DFT results

With PBEsol, we obtain for a Cr-for-Cu substitution (Cr_Cu) (site 1 of 2) in enargite-type Cu3PS4 (16.7% Cr doping) a cell spin magnetic moment of 4.992 Bohr magnetons and a maximum site-projected spin moment of 3.555 Bohr magnetons.
With r2SCAN, we obtain for a Ga-for-Co substitution (Ga_Co) in C15 Co2Ti (space group Fd-3m, no. 227) (6.25% Ga doping) an average DOS within approximately ±0.4 eV of the Fermi level of 1.305 states/eV per atom.
With PBEsol, we obtain for Co2GaY2 (100) (space group Cmmm, no. 65) (slab thickness = 5.6 Å) an electron work function of 3.64 eV.
With PET-MAD-S 1.6 (machine-learned potential), we obtain for In2N7Sc3Y2 (space group I4mm, no. 107) a formation energy from the elements of -1.46 eV atom⁻¹.
Calculations on the (100) surface of SrPd2Ge2 (space group I4/mmm) (4.4 Å film) with PBEsol yield a surface energy γ of 1.01 J/m2.
Calculations on Ni5Pt3Sn8 (space group C2/m, no. 12) with AM05 yield an average DOS within approximately ±0.4 eV of the Fermi level of 0.430 states/eV per atom.
Calculations on the (100) surface of BeHgZn3Te5 (space group Imm2) (6.4 Å film) with PBEsol yield an ionization potential of 4.90 eV.
With HSE06, we obtain for Ag8Cu (001) (space group P-1, no. 2) (slab thickness = 18.3 Å) an electron work function of 3.95 eV.
With r2SCAN, we obtain for the (010) surface of La2PtGa (space group P21/m) (6.5 Å film) a mean nearest-neighbor separation of 2.889 Å, a vertical distance between the film's topmost and bottommost nuclei of 4.628 Å and a minimum distance between any two atoms of 2.584 Å.
With r2SCAN, we obtain for ordered Ba0.5Ca0.5Zn2O3 (space group C2/m, no. 12) an electron effective mass m* of 0.31 mₑ.
Experimentally, KLaS2 (R-3m) has a band gap of 3.82 eV (doped, band edge in photoluminescence excitation). With GW (G0W0 from HSE06), we obtain for an Y-for-La substitution (Y_La) in KLaS2 (space group R-3m, no. 166) (1 out of 7) a calculated widest DOS gap near the Fermi level EF of 4.397 eV and a calculated energy gap between occupied and unoccupied states of 4.397 eV.
Calculations on an As-for-Pt substitution (As_Pt) in A15 Mo3Pt (space group Pm-3n, no. 223) (6.25% As doping) with r2SCAN yield an average DOS within approximately ±0.4 eV of the Fermi level of 0.942 states/eV per atom.
Calculations on AgNiPt2 (110) (space group P4/mmm, no. 123) (slab thickness = 3.9 Å) with PBEsol+DMFT yield a largest long-lived d-shell local moment in the paramagnetic state of 0.611 Bohr magnetons, a largest equal-time local magnetic moment of any d shell of 1.085 Bohr magnetons and a quasiparticle mass enhancement factor m*/mb of 1.627.
With r2SCAN, we obtain for B4NiU (space group I4/mmm, no. 139) an average DOS within approximately ±0.4 eV of the Fermi level of 0.645 states/eV per atom, a spin polarization ratio near the Fermi energy of 38.55 % and a maximum site-projected spin moment of 1.859 Bohr magnetons.
With r2SCAN, we obtain for a (001)-oriented film of InTi (~10 Å thick ({10-10} of the parent hexagonal lattice), outermost In replaced by Au) a net magnetic moment μ of 0.69 μB per atom.
Calculations on a Mn-for-Nb substitution (Mn_Nb) in monoclinic NbO4Y (1 out of 4) with r2SCAN+rVV10 yield a substitution energy E_sub of 5.30 eV.
Calculations on Cd2ZnSSe2 (space group P3m1) with r2SCAN yield a unit-cell parameter a of 4.149 Å and a lattice parameter c of 20.62 Å.
With HSE06, we obtain for the (001) surface of V3WCr (space group C2/m) (5.8 Å film) an electron work function of 3.79 eV.
Calculations on Sc4Zn (101) (space group I4/mmm, no. 139) (slab thickness = 6.4 Å) with PBEsol yield an electron work function of 3.06 eV.
With PBEsol, we obtain for Fe3SiZr2 (space group P63/mmc, no. 194) a unit-cell parameter a of 4.923 Å and a lattice parameter c of 7.920 Å.
Calculations on Ni9Ti2Zn (space group P4/mmm, no. 123) with mTASK yield an average DOS within approximately ±0.4 eV of the Fermi level of 0.502 states/eV per atom, a spin polarization ratio near the Fermi energy of -52.83 % and a maximum site-projected spin moment of 0.640 Bohr magnetons.
Calculations on ordered Ga0.5Al0.5Cl2 (001) (space group P21/c, no. 14) (slab thickness = 4.7 Å) with HSE06 yield a calculated minimum vertical band gap of 5.397 eV.
Calculations on Cd2Te3Zn (010) (space group Cc, no. 9) (slab thickness = 13.5 Å) with r2SCAN yield an ionization potential of 5.51 eV.
With PBEsol, we obtain for Ce2F2SeTe (space group P4mm, no. 99) a volume of 20.5 Å³/atom.